Simulation summary

At the PET-OMAD-S (machine-learned potential) level, BeZnS2 (space group P-4m2) shows a Hill shear modulus of 45.75 GPa, a modulus of elasticity (Hill average) of 116.2 GPa, a c11 of 151.6 GPa, a c12 of 33.19 GPa, a c13 of 64.71 GPa and a c33 of 128.2 GPa. At the MACE-MPA-0 (machine-learned potential) level, Ti2RuAl (space group P4/mmm) shows a Hill shear modulus of 47.25 GPa, a modulus of elasticity (Hill average) of 126.0 GPa, a c11 of 178.2 GPa, a c12 of 126.9 GPa, a c13 of 102.6 GPa and a c33 of 137.9 GPa. According to SevenNet-0 (machine-learned potential), TiRu (space group Pm-3m) (on the lattice of HfRu) has a Hill shear modulus of 16.43 GPa, a modulus of elasticity (Hill average) of 46.88 GPa, a c11 of 160.5 GPa, a c12 of 80.13 GPa, a c44 of 8.11 GPa and a Poisson's ratio (Hill) of 0.427. According to PET-OMAD-S (machine-learned potential), zinc aluminum selenide (ZnAl2Se4) (space group I-4) has a Hill shear modulus of 26.74 GPa, a modulus of elasticity (Hill average) of 65.96 GPa, a c11 of 61.15 GPa, a c12 of 27.70 GPa, a c13 of 31.50 GPa and a c33 of 69.01 GPa. According to MACE-MPA-0 (machine-learned potential), VPdSi (space group P4/nmm) (remark: doubtful: the cell is unstable against strain in DFT) has a Hill shear modulus of 47.05 GPa, a modulus of elasticity (Hill average) of 128.6 GPa, a c11 of 185.8 GPa, a c12 of 163.6 GPa, a c13 of 129.8 GPa and a c33 of 225.7 GPa. At the GGA-PBEsol level, LiZnP (space group F-43m) (at 12 GPa) shows a Hill shear modulus of 68.45 GPa, a modulus of elasticity (Hill average) of 172.1 GPa, a c11 of 192.0 GPa, a c12 of 81.29 GPa and a c44 of 78.87 GPa. According to PET-OMAD-S (machine-learned potential), LaAgSb2 (space group P4/nmm) (at 2 GPa) has a Hill shear modulus of 31.81 GPa, a modulus of elasticity (Hill average) of 83.14 GPa, a c11 of 117.3 GPa, a c12 of 63.05 GPa, a c13 of 49.09 GPa and a c33 of 95.84 GPa. According to PET-OMAD-S (machine-learned potential), diamond-cubic germanium has a Hill shear modulus of 39.44 GPa, a modulus of elasticity (Hill average) of 97.98 GPa, a c11 of 101.6 GPa, a c12 of 44.11 GPa, a c44 of 48.73 GPa and a Poisson's ratio (Hill) of 0.242. Experiment gives Ge (Fd-3m) a shear modulus of 54.8 GPa, a Young's modulus of 130 GPa, a C11 of 128.4 GPa (single crystal), a C12 of 48 GPa (diamond), a C44 of 66.8 GPa (single crystal, 293 K, high purity) and a Poisson's ratio of 0.278 (close to -s12/s11, cube-axis value). According to GGA-PBEsol, cubic gallium(III) arsenide (at 8 GPa) has a Hill shear modulus of 45.72 GPa, a modulus of elasticity (Hill average) of 119.7 GPa, a c11 of 144.6 GPa, a c12 of 84.45 GPa and a c44 of 60.57 GPa. Experimentally, GaAs (F-43m) at ambient pressure has a shear modulus of 46.6 GPa, a Young's modulus of 117 GPa and a C44 of 60.4 GPa. Experimentally, GaAs (cubic, F-43m) at ambient pressure has a C11 of 119 GPa (298 K) and a C12 of 53.4 GPa (298 K). At the GGA-PBEsol level, AlBP2 (space group P-4m2) (-1% uniaxial strain along [100]) shows a Hill shear modulus of 75.08 GPa, a modulus of elasticity (Hill average) of 185.9 GPa, a total energy per atom referenced to zero strain of 1.090 meV/atom, an applied uniaxial stress (σ > 0 for tension) of -2.072 GPa and a Poisson's ratio (Hill) of 0.238. At the GGA-PBEsol level, MgCaO2 (space group R-3m) shows a Hill shear modulus of 86.54 GPa, a modulus of elasticity (Hill average) of 213.0 GPa, a c11 of 241.4 GPa, a c12 of 81.11 GPa and a c13 of 67.31 GPa. At the GGA-PBEsol level, ordered ZnTe0.25S0.75 (space group P-43m) shows a Hill shear modulus of 31.02 GPa, a modulus of elasticity (Hill average) of 80.99 GPa, a Γ-point frequency of the computational cell's topmost phonon branch of 290.6 1/cm, an E_mix (ref. ZnTe and ZnS, both F-43m) of 51.61 meV/atom, a Poisson's ratio (Hill) of 0.306 and a longitudinal wave velocity of the polycrystalline aggregate of 4.836 km s⁻¹. At the GGA-PBEsol level, ZnTe (space group F-43m) shows a Hill shear modulus of 24.17 GPa, a modulus of elasticity (Hill average) of 62.75 GPa, a c11 of 72.72 GPa, a c12 of 41.28 GPa, a c44 of 32.25 GPa and a Γ-point frequency of the computational cell's topmost phonon branch of 185.5 1/cm. Measurements on ZnTe (F-43m) find a shear modulus of 23 GPa (polycrystal, 298 K), a Young's modulus of 61.3 GPa (bulk sample, nanoindentation), a C11 of 71.5 GPa (cubic, single crystal, 298 K), a C12 of 40.7 GPa (cubic) and a C44 of 31.1 GPa (cubic, single crystal, 298 K). According to GGA-PBEsol, zircon-type lutetium orthovanadate has a Hill shear modulus of 54.87 GPa, a modulus of elasticity (Hill average) of 146.4 GPa, a c11 of 268.3 GPa, a c12 of 56.06 GPa, a c13 of 92.76 GPa and a c33 of 317.1 GPa. At the GGA-PBEsol level, GaIn2P3 (space group P3m1) shows a Hill shear modulus of 36.56 GPa, a modulus of elasticity (Hill average) of 93.55 GPa, a c11 of 124.0 GPa, a c12 of 44.91 GPa and a c13 of 39.37 GPa. According to PET-OMAD-S (machine-learned potential), CuAu-ordered InGaSb2 (space group P-4m2) has a Hill shear modulus of 22.72 GPa, a modulus of elasticity (Hill average) of 57.87 GPa, a c11 of 78.02 GPa, a c12 of 15.54 GPa, a c13 of 33.04 GPa and a c33 of 64.51 GPa. At the PET-OMat-S (machine-learned potential) level, HfTi3Al2C2 (space group P3m1) shows a Hill shear modulus of 102.4 GPa, a modulus of elasticity (Hill average) of 244.7 GPa, a c11 of 276.2 GPa, a c12 of 66.67 GPa, a c13 of 59.25 GPa and a c33 of 277.3 GPa. According to PET-OMAD-S (machine-learned potential), MoVC2 (space group R-3m) has a Hill shear modulus of 151.3 GPa, a modulus of elasticity (Hill average) of 389.9 GPa, a c11 of 500.4 GPa, a c12 of 194.9 GPa, a c13 of 225.1 GPa and a c33 of 472.2 GPa. According to PET-OMAD-S (machine-learned potential), Li2PtGa (space group F-43m) has a Hill shear modulus of 32.79 GPa, a modulus of elasticity (Hill average) of 87.40 GPa, a c11 of 104.2 GPa, a c12 of 78.41 GPa, a c44 of 60.03 GPa and a Poisson's ratio (Hill) of 0.333. According to GGA-PBEsol, AlBN2 (space group R3m) (-0.8% biaxial strain in the (0001) plane) has a Hill shear modulus of 147.2 GPa, a modulus of elasticity (Hill average) of 372.8 GPa, a c11 of 466.8 GPa, a c12 of 178.3 GPa and a c13 of 105.4 GPa. According to GGA-PBEsol, KYS2 (space group R-3m) has a Hill shear modulus of 30.04 GPa, a modulus of elasticity (Hill average) of 74.29 GPa, a c11 of 96.52 GPa, a c12 of 25.87 GPa and a c13 of 25.78 GPa. At the PET-MAD-S 1.6+D3(BJ) (machine-learned potential) level, NaLi2F3 (space group Immm) shows a Hill shear modulus of 41.41 GPa, a modulus of elasticity (Hill average) of 102.9 GPa, a Γ-point frequency of the computational cell's topmost phonon branch of 444.1 1/cm, a Poisson's ratio (Hill) of 0.242, a longitudinal wave velocity of the polycrystalline aggregate of 6.617 km s⁻¹ and a transverse elastic wave velocity in the polycrystal of 3.859 km s⁻¹. According to PET-OMAD-S (machine-learned potential), ordered Ta0.5Nb0.5Ir3 (space group Fm-3m) has a Hill shear modulus of 198.2 GPa, a modulus of elasticity (Hill average) of 491.1 GPa, a Γ-point frequency of the computational cell's topmost phonon branch of 195.0 1/cm, an E_mix (ref. TaIr3 and NbIr3, both Pm-3m) of 0.427 meV/atom, a Poisson's ratio (Hill) of 0.239 and a longitudinal wave velocity of the polycrystalline aggregate of 5.343 km s⁻¹. According to GGA-PBEsol, Cd2HgS3 (space group P3m1) has a Hill shear modulus of 17.04 GPa, a modulus of elasticity (Hill average) of 46.79 GPa, a c11 of 90.39 GPa, a c12 of 49.99 GPa and a c13 of 44.09 GPa. At the LDA level, rock-salt sodium fluoride shows a Hill shear modulus of 37.10 GPa, a modulus of elasticity (Hill average) of 92.68 GPa, a c11 of 135.2 GPa, a c12 of 24.74 GPa, a c44 of 28.29 GPa and a Γ-point frequency of the computational cell's topmost phonon branch of 312.9 1/cm. As measured, NaF (Fm-3m) has a shear modulus of 31 GPa (cubic, polycrystal, 293 K), a Young's modulus of 76 GPa, a C11 of 97 GPa (NaCl type, single crystal, 300 K), a C12 of 23.8 GPa and a C44 of 28 GPa (single crystal, 298 K, adiabatic). According to rev-vdW-DF2, graphite (carbon) (space group P6_3/mmc) (+1% biaxial strain in the (0001) plane) has a Hill shear modulus of 120.4 GPa, a modulus of elasticity (Hill average) of 283.4 GPa, a c11 of 998.4 GPa, a c12 of 147.3 GPa, a c13 of -9.91 GPa and a c33 of 41.94 GPa. Experimentally, unstrained C (P63/mmc) has a C33 of 36.5 GPa. Experimentally, unstrained C (graphite (hexagonal), P63/mmc) has a C12 of 180 GPa (single crystal). Experimentally, unstrained C (graphite, P63/mmc) has a shear modulus of 9.7 GPa (polycrystal, 298 K, isotropic graphite, extrapolated to zero porosity), a Young's modulus of 1000 GPa (single crystal, whisker, tensile along whisker axis), a C11 of 1060 GPa (single crystal, 293 K) and a C13 of 15 GPa (velocity of sound). At the GGA-PBEsol level, NaCl-type lithium iodide shows a Hill shear modulus of 15.06 GPa, a modulus of elasticity (Hill average) of 37.00 GPa, a c11 of 42.76 GPa, a c12 of 12.68 GPa, a c44 of 15.07 GPa and a Γ-point frequency of the computational cell's topmost phonon branch of 173.1 1/cm. In experiments on it, the shear modulus is 10.89 GPa (NaCl structure, polycrystal, 298 K, Voigt-Reuss-Hill average of single-crystal constants, from single-crystal elastic constants), the Young's modulus is 27.45 GPa (NaCl structure, polycrystal, 298 K, Voigt-Reuss-Hill average of single-crystal constants, from single-crystal elastic constants), the C11 is 28.5 GPa (300 K), the C12 is 14 GPa (NaCl type, 298 K, adiabatic) and the C44 is 13.5 GPa (300 K). At the PET-OMAD-S (machine-learned potential) level, Ta2CuAl5 (space group P4/mmm) shows a Hill shear modulus of 79.01 GPa, a modulus of elasticity (Hill average) of 196.0 GPa, a c11 of 202.3 GPa, a c12 of 123.1 GPa, a c13 of 64.16 GPa and a c33 of 227.6 GPa. At the GGA-PBEsol level, AlB3N4 (space group P-4m2) (-0.75% biaxial strain in the (100) plane) shows a Hill shear modulus of 253.0 GPa, a modulus of elasticity (Hill average) of 606.9 GPa, a total energy per atom referenced to zero strain of 2.105 meV/atom, a direction-averaged in-plane stress σip (positive for tension) of -6.436 GPa and a Poisson's ratio (Hill) of 0.200. At the GGA-PBEsol level, alpha-magnesium bismuthide shows a Hill shear modulus of 15.50 GPa, a modulus of elasticity (Hill average) of 41.22 GPa, a c11 of 64.03 GPa, a c12 of 35.65 GPa, a c13 of 22.68 GPa and a c33 of 72.89 GPa. In the lab, it shows a shear modulus of 13.4 GPa (resonant ultrasound spectroscopy) and a Young's modulus of 36 GPa (by resonant ultrasound spectroscopy). At the GGA-PBE level, rock-salt CsF (space group Fm-3m) shows a Hill shear modulus of 11.66 GPa, a modulus of elasticity (Hill average) of 30.21 GPa, a c11 of 45.92 GPa, a c12 of 13.94 GPa and a c44 of 9.42 GPa. In experiments on it, the shear modulus is 9.61 GPa (NaCl structure, polycrystal, 298 K, Voigt-Reuss-Hill average of single-crystal constants, from single-crystal elastic constants), the Young's modulus is 25.41 GPa (NaCl structure, polycrystal, 298 K, Voigt-Reuss-Hill average of single-crystal constants, from single-crystal elastic constants), the C11 is 50.8 GPa (300 K), the C12 is 12.45 GPa (300 K) and the C44 is 7.75 GPa (300 K). At the MACE-MPA-0 (machine-learned potential) level, VTaO4 (space group I-4m2) shows a Hill shear modulus of 47.28 GPa, a modulus of elasticity (Hill average) of 127.8 GPa, a c11 of 317.5 GPa, a c12 of 123.8 GPa, a c13 of 105.2 GPa and a c33 of 131.6 GPa.